Calculated properties

r²SCAN gives NaLuMo₂O₈ (space group I4̄) a bulk modulus B_0 of 91 GPa. r²SCAN predicts that ScMnSi (space group P6̄2m) (no spin) has a bulk modulus B_0 of 149 GPa. r²SCAN gives YNi₄B (space group P6/mmm) a bulk modulus B_0 of 174 GPa. r²SCAN predicts that B2 TiNi has a bulk modulus B_0 of 175 GPa. In the lab, it shows a bulk modulus of 140 GPa (B2). GGA-PBE gives DyNi₄P₂ (space group P4₂/mnm) a bulk modulus B_0 of 171 GPa. r2SCAN+rVV10 predicts that RbAuI₂ (space group I4̄2m) has a bulk modulus B_0 of 13 GPa. r²SCAN gives LaB₇C (space group P3̄m1) a bulk modulus B_0 of 186 GPa. r²SCAN gives V₃AlC (space group Pm3̄m) a bulk modulus B_0 of 169 GPa. r²SCAN gives Mo₄B₂C₃ (space group P6₃/mmc) a bulk modulus B_0 of 341 GPa. r²SCAN gives CrAlSi (space group P4/mmm) a bulk modulus B_0 of 161 GPa. GGA-PBE predicts that Y₃ScIn₄ (space group Im3̄m) has a bulk modulus B_0 of 59 GPa. r2SCAN+rVV10 predicts that LiNbN₂ (space group P6₃/mmc) has a bulk modulus B_0 of 150 GPa. r2SCAN+U gives Co₃Al₃Cr₂O₁₂ (space group P2₁) a bulk modulus B_0 of 202 GPa. r²SCAN gives cubic EuNbO₃ a bulk modulus B_0 of 193 GPa. r2SCAN+rVV10 gives ordered Cs₀.₅Li₀.₅HgBr₃ (space group P1) a bulk modulus B_0 of 15 GPa. r²SCAN gives VRe2 (space group P-3m1) (no spin) a bulk modulus B_0 of 331 GPa. r²SCAN predicts that K2NiF4-type Sr₂VO₄ has a bulk modulus B_0 of 148 GPa. Measurements on Sr2VO4 (I4/mmm) find a bulk modulus of 135 GPa (powder, Vinet fit). GGA-PBE predicts that TiNb3 (space group Fm-3m) has a bulk modulus B_0 of 153 GPa. r²SCAN predicts that Sc₇Os₂Te₂ (space group Imm2) (no spin) has a bulk modulus B_0 of 84 GPa. GGA-PBE gives cryolite-type Na₃ScCl₆ a bulk modulus B_0 of 21 GPa. r²SCAN gives Ta₂FePtSn₂ (space group P4̄m2) a bulk modulus B_0 of 181 GPa. r2SCAN+rVV10 predicts that Tl₃PbInTe₃ (space group Fmm2) has a bulk modulus B_0 of 31 GPa. GGA-PBE predicts that Yb₃Pd₄Ge₄ (space group Immm) has a bulk modulus B_0 of 97 GPa. r²SCAN predicts that NbFeP (space group Pnma) has a bulk modulus B_0 of 265 GPa. r²SCAN predicts that NbMo₂Co₂B₅ (space group Cmcm) has a bulk modulus B_0 of 284 GPa. r²SCAN gives Ta₃Mo₂N₂ (space group I4/mmm) a bulk modulus B_0 of 297 GPa. r²SCAN gives Pt2Mo-type VNi2 (space group Immm) a bulk modulus B_0 of 235 GPa. GGA-PBE gives NiB (space group Cmcm) a bulk modulus B_0 of 260 GPa. r²SCAN gives La₄Au₃Zn₄Si₃ (space group Amm2) a bulk modulus B_0 of 86 GPa. r2SCAN+rVV10 predicts that AgBiOCl₂ (space group P2₁/m) has a bulk modulus B_0 of 56 GPa. r2SCAN+rVV10 predicts that ReO₂Cl₂ (space group C2/m) has a bulk modulus B_0 of 33 GPa. r²SCAN gives LiLuS₂ (space group C2) a bulk modulus B_0 of 60 GPa.